Simulation summary

crystal; space group; experiment; theory; result
Nb2Ni9Zn; P4/mmm; -; r2SCAN; "Re εr at 633 nm wavelength 1.7; ε″(633 nm) 41"
orthorhombic Ba2MgSbAs; Cmc2_1; -; r²SCAN+rVV10; "As 4s electron count per atom (filled states) 1.8; mean energy of the filled arsenic 4s states measured from the valence band edge -9.20 eV; As 4p electron count per atom (filled states) 5.0; mean energy of the filled arsenic 4p states measured from the valence band edge -1.17 eV"
tetragonal TlGeI2Br; I4cm; -; r²SCAN+rVV10; "energy above the convex hull 55 meV per atom; cohesive energy of the solid 2.68 eV atom⁻¹; crystal density 5.54 g/cm3; formation energy with SOC -0.472 eV atom⁻¹"
rhombohedral La2FeCo; R3m; -; r²SCAN+rVV10; "EFG Vzz (Fe) 3.87 ×10²¹ V/m²; asymmetry parameter of the electric field gradient at Fe 0.00; EFG Vzz (Co) 3.42 ×10²¹ V/m²; asymmetry parameter of the electric field gradient at Co 0.00; absolute value of eQV_zz/h at the cobalt nucleus 34.7 MHz; highest-frequency Co NQR line 7.44 MHz"
rutile-type iron(II) fluoride; -; volume = 12.17 Å³/atom (diffraction); r²SCAN+U; mean atomic volume 12 Å³/atom
tetragonal Ca2ZrPt3Si4; P-4m2; -; r2SCAN; "imaginary part of the interband dielectric function at 0.5 eV 63; imaginary part of the interband dielectric function at 0.75 eV 45; imaginary part of the interband dielectric function at 1 eV 25; imaginary part of the interband dielectric function at 1.25 eV 22; imaginary part of the interband dielectric function at 1.5 eV 17; imaginary part of the interband dielectric function at 2 eV 19"
V7Ga3H2; Cmmm; -; r2SCAN; ΔHf -0.3 eV atom⁻¹
orthorhombic Pd3Pt3In2; Pmmm; -; r2SCAN; "C44 65.9 GPa; C55 73.7 GPa; C66 85.4 GPa"
tetragonal Nb2VRh; P4_2/mmc; -; r2SCAN; "hyperbolic bandwidth 0.00 eV; average interband contribution to Im(ε) in the 800–2500 nm range 70"
Sr3Co2O5Cl2; Imm2; -; r²SCAN+U; "energy above the convex hull 16 meV per atom; crystal density 4.80 g/cm3"
monoclinic Y3Au4Ga2; C2/m; -; r2SCAN; "imaginary part of the interband dielectric function at 3 eV 7.7; imaginary part of the interband dielectric function at 5 eV 8.2"
tetragonal BaMgRuIn2; P4/mmm; -; r2SCAN; "λ at the reflectance dip 420 nm; reflectance at the local minimum of the reflection spectrum 40 %"